Zr₃Nb₂C₅ (space group I4/mmm) (on the lattice of Ta3Nb2C5) was studied in DFT-PBE, where its mean nearest-neighbour (NN) spacing equals 2.214 Å and its Zr-site bond length averaged over the 6 nearest neighbours equals 2.247 Å.
Within DFT-PBE, Ta₂Nb₄C₃ (space group P-3m1) (+1.5% uniaxial strain along [1-100], other dimensions held) (remark: doubtful) is found to have a mean density of states in a window of roughly ±0.2 eV centred on E_F of 0.340 states/eV per atom.
PtPdFe2 (space group C2/m) was studied in WC, where its mean density of states in a window of roughly ±0.2 eV centred on E_F equals 0.815 states/eV per atom, its Fermi velocity averaged over the Fermi surface equals 3.558 10⁵ m/s, its degree of spin polarisation around E_F equals -57.41 % and its maximum local spin moment equals 2.885 μ_B.
HgAl₃ (space group P-6m2) was studied in DFT-r2SCAN, where its lowest zone-center optical phonon frequency (negative if imaginary) equals 34.87 cm⁻¹.
Within DFT (LDA), cubic perovskite RbMnF₃ is found to have a maximum local spin moment of 4.007 μ_B.
Within EAM (force field), CuPt (space group P4/mmm) is found to have a mean atomic volume of 13.3 Å^3/atom.
Nb (space group Im-3m) was studied in DFT-PBEsol, where its mean density of states in a window of roughly ±0.2 eV centred on E_F equals 1.495 states/eV per atom and its Fermi velocity averaged over the Fermi surface equals 5.671 10⁵ m/s.
Within PET-OMAD-S (machine-learned potential), SbTe₄ (space group P4/mcc) (on the lattice of NbTe4) (remark: without LO-TO splitting) is found to have a highest-frequency Γ mode without LO–TO splitting of 156 cm⁻¹.
NaH (space group Fm-3m) was studied in TPSS, where its harmonic mean of the directional hole effective masses equals 1.534 m_0.
Within DFT-PBEsol, a freestanding sheet of MoReSe₄ (on the lattice of MoReS4) is found to have a mean density of states in a window of roughly ±0.2 eV centred on E_F of 0.374 states/eV per atom.
Within HSE06@PBE, HfZr3Se8 (space group Amm2) is found to have a calculated E_g (direct) of 1.328 eV.
ordered Ge₀.₅Si₀.₅O₂ (space group C222₁) (-1% uniaxial strain along [001]) was studied in DFT-PBEsol, where its effective mass of electrons equals 0.52 m_0.
Within BLYP, A15 Cr₃Si is found to have a mean atomic volume of 11.9 Å^3/atom. Experiment gives Cr3Si (Pm-3n) a volume of 11.81 Å³/atom (diffraction).
GaB5As6 (space group Pmm2) (-3% uniaxial strain along [001]) was studied in DFT-PBEsol, where its E_strain equals 8.538 meV atom⁻¹ and its σ_uniaxial (tensile > 0) equals -5.714 GPa.
Hf₂ZrTiSe₈ (space group I-4) was studied in PBE+U (remark: doubtful), where its effective mass of electrons equals 1.27 m_0.
W3NbSe2Te6 (space group Pm) was studied in DFT-r2SCAN, where its mean density of states in a window of roughly ±0.4 eV centred on E_F equals 0.295 states/eV per atom.
Within DFT-PBE, a sheet of As2Se3 is found to have an a-axis lattice constant of 3.774 Å, a cell length b of 9.717 Å, a mean nearest-neighbour (NN) spacing of 2.518 Å and a vertical height h between the lowest and highest atoms of 5.768 Å.
Within rev-vdW-DF2, TaWSe₃Te (space group P3m1) (-1% uniaxial strain along [1-100]) is found to have a mean atomic volume of 22.4 Å^3/atom.
Cs₂Sn₂Cl₃Br₃ (space group Pmm2) was studied in optB88-vdW (remark: doubtful: it includes the strain energy of another functional's geometry), where its formation enthalpy equals -1.60 eV atom⁻¹.
Within DFT-r2SCAN, Ag12Sn3Sb (space group Pmm2) (-3% uniaxial strain along [100]) is found to have a maximum distance from Ag to its first-shell neighbors of 3.168 Å and a ⟨ε_⊥⟩ of 1.223 %.
Ag₂ZnMn₃O₈ (space group R-3m) was studied in PBE+U, where its maximum local spin moment equals 3.410 μ_B.
Within MACE-MPA-0 (machine-learned potential), Ni3GaBi (space group P-6m2) is found to have a formation enthalpy of 0.05 eV atom⁻¹.
V₂SiC (space group P4/mmm) was studied in DFT-PBE, where its elastic-constant Debye temperature T_D equals 616.0 K.
wurtzite AlN (space group P6₃mc) was studied in DFT-PBE, where its mean atomic volume equals 10.6 Å^3/atom. Measurements on AlN (P63mc) find a volume of 10.43 Å³/atom (diffraction).
Within DFT-PBEsol, KLaFeTaO₆ (space group F-43m) (remark: doubtful: the cells may be in different spin or electronic states, so their differences needn't come from the stated change) is found to have a formation enthalpy of -2.48 eV atom⁻¹.
Within DFT-PBE, Fe₂Ni₃ (space group P-3m1) is found to have an a-axis lattice constant of 2.509 Å, a unit-cell parameter c of 20.64 Å, a ρ of 8.493 g/cm^3, a mean nearest-neighbour (NN) spacing of 2.500 Å, a shortest Ni–X distance (X in the first shell) of 2.493 Å and a maximum distance from Ni to its first-shell neighbors of 2.531 Å.
SbNbH8 (space group C2/m) was studied in DFT (LDA) (remark: doubtful: it includes the strain energy of another functional's geometry), where its formation enthalpy equals 0.36 eV atom⁻¹.
Mn2Pt3Ni3 (space group P4mm) was studied in PET-OMat-S (machine-learned potential), where its mean atomic volume equals 13.3 Å^3/atom.
KBaZrNbO₆ (space group F-43m) (-0.8% biaxial strain in the (001) plane) was studied in SCAN (remark: doubtful), where its harmonic mean of the directional hole effective masses equals 1.387 m_0.
Within DFT-PBE, Co₆CdP₄ (space group P-6m2) is found to have a magnetization M of 0.00 Bohr magnetons per atom.
Within DFT-r2SCAN, a freestanding sheet of GaS (on the lattice of GaSe) (remark: doubtful) is found to have a harmonic mean of the directional hole effective masses of 1.841 m_0.
Within PET-MAD-S 1.6 (machine-learned potential), HfZrNbN₃ (space group P3m1) (remark: without LO-TO splitting) is found to have a highest-frequency Γ mode without LO–TO splitting of 523 cm⁻¹.